{"compound": "BeCaO2", "space_group": "I-42d", "system": "+1% biaxial strain in the (001) plane", "method": "r²SCAN", "cell volume per atom [A^3/atom]": 10.2}
{"compound": "TaCu2", "space_group": "Immm", "method": "GGA-PBEsol", "cell volume per atom [A^3/atom]": 13.5}
{"compound": "In3AlSb2As2", "space_group": "P3m1", "method": "PBEsol+D3(BJ)", "cell volume per atom [A^3/atom]": 29.5}
{"compound": "Cd3Zn2Te4Se", "space_group": "Cm", "method": "PET-OMat-S (machine-learned potential)", "cell volume per atom [A^3/atom]": 32.1}
{"compound": "C6H11NSe5", "space_group": "P1", "system": "at 6 GPa", "method": "rVV10", "cell volume per atom [A^3/atom]": 10.5}
{"compound": "uranium iron germanide (UFe2Ge2)", "space_group": "I4/mmm", "system": "uniaxial [001] strain of +2%", "method": "GGA-PBEsol", "cell volume per atom [A^3/atom]": 15.2}
{"compound": "Nb2Ga3 intermetallic", "space_group": "P-1", "method": "GGA-PBEsol", "remark": "doubtful: it relaxed to a cell whose proportions differ from the given one's by over 8%", "cell volume per atom [A^3/atom]": 16.2}
{"compound": "gadolinium silicide (Gd3Si2)", "space_group": "P4/mbm", "method": "r²SCAN", "cell volume per atom [A^3/atom]": 24.4}
{"compound": "W2Pd2AgAu", "space_group": "Imma", "system": "at 12 GPa", "method": "EAM (force field)", "cell volume per atom [A^3/atom]": 15.5}
{"compound": "H2V2O5", "space_group": "C2/m", "system": "-2.4% biaxial strain in the (001) plane", "method": "r²SCAN", "cell volume per atom [A^3/atom]": 8.9}
{"compound": "SrMnSn intermetallic", "space_group": "P4/nmm", "system": "under 2 GPa", "method": "CHGNet 0.3.0 (machine-learned potential)", "cell volume per atom [A^3/atom]": 26.6, "lab value": "SrMnSn (P4/nmm) at ambient pressure: volume = 27.89 Å³/atom (diffraction)"}
{"compound": "chalcopyrite silver gallium telluride", "system": "under 2 GPa", "method": "MS0", "cell volume per atom [A^3/atom]": 28.9, "lab value": "AgGaTe2 (I-42d) at ambient pressure: volume = 29.51 Å³/atom (diffraction)"}